Computed values

PBE gives yttrium monoaluminate (YAlO3) (R-3c, #167) (biaxially strained by +1.5% in the (0001) plane) an energy relative to the unstrained cell of 6.394 meV/atom and a mean in-plane stress, positive in tension of 6.762 GPa.
LDA gives A-type gadolinium sesquioxide a largest spin moment on one atom of 6.778 μB.
r2SCAN predicts that a nanosheet of moly disulfide (MoS2) (uniaxially strained by +3% along a shortest lattice vector, transverse dimensions unchanged) has a mean electron effective mass of 0.40 electron masses.
PBEsol gives Hf3ZrO8 (P-42m, #111) (uniaxially strained by -3% along [001]) (remark: doubtful: two programs disagree under PBEsol) a hole mass (harmonic mean over directions) of 2.430 m_e, an energy relative to the unstrained cell of 10.32 meV/atom and a uniaxial stress, positive in tension of -10.49 GPa.
HSE06 gives cubic barium metatitanate a theoretical smallest direct gap of 3.229 eV. In the lab, it shows a band gap of 3.41 eV (thermal gap from high-temperature equilibrium conductivity (above 600 C), conductivity minimum vs PO2).
LDA gives B1 magnesium telluride (starting from the P3221 structure) a formation energy of -0.86 eV per atom. In experiments on MgTe (wurtzite, P63mc), the formation enthalpy is -209.3 kJ/mol (298 K).
r2SCAN predicts that SrMgHfTiO6 (F-43m, #216) (at the lattice parameters of BaMgHfTiO6) has a theoretical band gap of 2.21 eV.
PBE predicts that CuCdZn4O6 (Cm, #8) has a volume of 12.9 Å³ per atom.
SevenNet-l3i5 (machine-learned potential) predicts that cubic sodium metaniobate has a volume of 12.9 Å³ per atom. Experimentally, it has a volume of 12.24 Å³/atom (diffraction).
HSE06@PBE predicts that Zn2SeTe (Pm, #6) (biaxially strained by -2.25% in the (001) plane) has a theoretical band gap of 1.89 eV. As measured, unstrained ZnSe0.5Te0.5 (alloy, F-43m) has a band gap of 2.3 eV.
PW91 predicts that MgAg6Cl8 (Fm-3m) has a hole mass (harmonic mean over directions) of 0.694 m_e.
PBE gives BaCrS2 (P4/nmm, #129) a volume of 24.4 Å³ per atom.
PBEsol predicts that HfZrTi2N4 (Pmmm, #47) (remark: without LO-TO splitting) has a highest zone-center phonon frequency of 626 cm⁻¹.
PBE+D3(BJ) predicts that Ga2SeTe2 (R-3m, #166) has a density of states within about 0.2 eV of the Fermi level of 0.384 states/eV per atom.
vdW-DF gives Pb2HfTiO6 (Fm-3m, #225) (biaxially strained by -1.5% in the (001) plane) a theoretical band gap of 2.46 eV.
rev-vdW-DF2 predicts that orthorhombic germanium(II) sulfide has a lowest optical phonon at the zone centre (negative if imaginary) of 39.80 cm⁻¹.
rev-vdW-DF2 predicts that CaSnO3 (R-3) has a volume of 13.8 Å³ per atom. As measured, it has a volume of 13.29 Å³/atom (diffraction).
HSE06 gives Sn4GeS3Te2 (R3m, #160) (biaxially strained by +1% in the (0001) plane) (remark: doubtful: the step to a band edge, which was taken from another method's bands, may not hold here) a theoretical smallest direct gap of 0.262 eV.
PET-MAD-S 1.6 (machine-learned potential) predicts that HfTiVN3 (P3m1, #156) has an elastic constant C44 of 178.3 GPa, a Poisson's ratio (Hill average) of 0.253, a longitudinal speed of sound in a polycrystal of 7.017 km/s, a transverse speed of sound in a polycrystal of 4.036 km/s and an elastic Debye temperature of 619.5 K.
rev-vdW-DF2 gives WHfS3Se (P3m1, #156) a density of 7.202 g/cm³, a mean distance to the nearest neighbour of 2.503 Å, a lattice constant a of 3.456 Å, a lattice constant c of 11.98 Å and a mean distance from the Hf site to its 6 nearest neighbours of 2.513 Å.
PET-MAD-S 1.6 (machine-learned potential) predicts that WSiC2 (P3m1, #156) (biaxially strained by -1.2% in the (10-10) plane) has a volume of 11.3 Å³ per atom.
LDA gives YGaAl2N4 (C2/m, #12) (uniaxially strained by +0.5% along [100]) a volume of 10.0 Å³ per atom.
MACE-MPA-0 (machine-learned potential) gives In2GaAl3N6 (Cm, #8) (uniaxially strained by -0.8% along [010]) a volume of 12.4 Å³ per atom.
r2SCAN gives Ti2SiGe (P2/m, #10) a density of states within about 0.2 eV of the Fermi level of 0.489 states/eV per atom.